First-principles data

KYO2 (space group R-3m) / MACE-MPA-0 (machine-learned potential) / average volume per atom: 16.6 Å³/atom
Ir2Pb2O7 (space group Fd-3m) / DFT-PBEsol / average volume per atom: 12.3 Å³/atom
Ga2NP (space group P3m1) / r²SCAN+D3(BJ) / mass per unit volume: 5.259 g/cm³ / mean nearest-neighbour distance: 2.106 angstrom / a: 3.411 angstrom / length of lattice vector c: 17.34 angstrom / average distance from the Ga site to the atoms in its nearest-neighbour shell: 2.132 angstrom
ordered Ta0.2Nb0.8N (space group Amm2), (001) biaxial strain, ε = +0.8% / PET-MAD-S 1.6 (machine-learned potential) / average volume per atom: 11.0 Å³/atom
ordered In0.75Ga0.25Se (space group Cm), under uniaxial strain of +3.6% in the [010] direction, other dimensions fixed / PBE+D3(BJ) / energy difference ΔE with respect to the unstrained lattice: 7.333 meV per atom / stress along the uniaxial loading direction (positive for tension): 2.235 GPa
SrHgPBr (space group Pmm2), under uniaxial strain of -2% in the [010] direction / PBE+D3(BJ) (remark: doubtful) / mean high-frequency relative permittivity: 8.078 / n∞ (orientational average): 2.842
InGa2BN4 (space group P3m1), at 4 GPa / DFT-r2SCAN / a: 3.112 angstrom / length of lattice vector c: 10.32 angstrom / mass per unit volume: 6.165 g/cm³ / mean nearest-neighbour distance: 1.812 angstrom / minimum first-shell distance around In: 2.046 angstrom / distance from In to its farthest first-shell neighbor: 2.115 angstrom
hafnium(IV) sulfide, isolated sheet / MACE-MPA-0 (machine-learned potential) (remark: without LO-TO splitting) / highest-frequency Γ mode without LO–TO splitting: 324 cm-1
Na2LiNi3O6 (space group P-1) / DFT-r2SCAN / total magnetic moment per atom: 0.25 μB per atom
HfZrVN3 (space group P-3m1) / DFT-PBE / heat of formation: -1.40 eV atom⁻¹
barium iron tantalate (space group P4/mmm) / PET-OMat-S (machine-learned potential) / modulus of rigidity (Hill average): 91.73 GPa / Young's modulus (Voigt–Reuss–Hill average): 226.6 GPa / elastic stiffness c11: 291.1 GPa / elastic stiffness c12: 91.35 GPa / elastic stiffness c13: 86.67 GPa / elastic stiffness c33: 194.5 GPa
Pb3S2Te (space group I4/mmm) / MACE-MPA-0 (machine-learned potential) / heat of formation: -0.45 eV atom⁻¹
Si5C3Ge2 (space group I-4m2) / DFT-PBE / N(E) within ~0.2 eV of EF: 0.213 states/eV per atom
Mn6GaSn (space group P-6m2), under uniaxial strain of +1.6% in the [0001] direction, other dimensions fixed / MACE-MPA-0 (machine-learned potential) / energy difference ΔE with respect to the unstrained lattice: 1.473 meV per atom / stress along the uniaxial loading direction (positive for tension): 2.217 GPa
GeBiSbTe4 (space group R3m), (0001) biaxial strain, ε = -2% / DFT-PBE / calculated minimum direct band gap: 0.404 eV [lab value: unstrained GeBiSbTe4 (trigonal, R-3m): band gap = 0.2 eV]
Ba3Zr2S7 (space group I4/mmm) / DFT-r2SCAN / hole conductivity effective mass (directional harmonic mean): 0.797 mₑ
CsGeI2Br (space group Pmmm), +2% (001) biaxial strain, out-of-plane dimension fixed / DFT-PBE / hole conductivity effective mass (directional harmonic mean): 0.436 mₑ / energy difference ΔE with respect to the unstrained lattice: 4.251 meV per atom / ⟨σ∥⟩ (tension positive): 0.785 GPa
In3P2As (space group P3m1), -1.5% biaxial strain in the (0001) plane / PET-OMat-S+D3(BJ) (machine-learned potential) / lowest zone-center optical phonon frequency (negative if imaginary): 38.30 cm-1
Sn2GeSi2 (space group R3m), -2% biaxial strain in the (0001) plane / DFT-PBEsol / εzz (z normal to the (0001) plane): 0.988 %
plumbous chloride, isolated sheet, εxx = +1%, other strain components zero, x ∥ shortest lattice vector / DFT-PBE / VBM depth below vacuum: 7.44 eV
ordered CdTe0.5Se0.5 (space group Cm), under uniaxial strain of +3% in the [010] direction, other dimensions fixed / DFT-r2SCAN / hole conductivity effective mass (directional harmonic mean): 0.233 mₑ / energy difference ΔE with respect to the unstrained lattice: 5.088 meV per atom / stress along the uniaxial loading direction (positive for tension): 1.879 GPa
ScZnInO4 (space group R3m), (0001) biaxial strain, ε = +1% / SevenNet-l3i5 (machine-learned potential) / energy difference ΔE with respect to the unstrained lattice: 2.245 meV per atom / ⟨σ∥⟩ (tension positive): 2.699 GPa
CoPt (space group Pm-3m) / DFT-r2SCAN / N(E) within ~0.2 eV of EF: 0.769 states/eV per atom / Fermi velocity averaged over the Fermi surface: 4.567 10⁵ m/s / spin polarization around the Fermi energy: -77.22 % / maximum spin magnetic moment on a single atom: 2.200 Bohr magnetons [lab value: CoPt (P4/mmm): ordered moment = 1.7 μB (powder, for Co, neutron diffraction)]
Mg2GeHgO4 (space group R3m) / PBE+D3(BJ) / calculated band-gap energy: 0.00 eV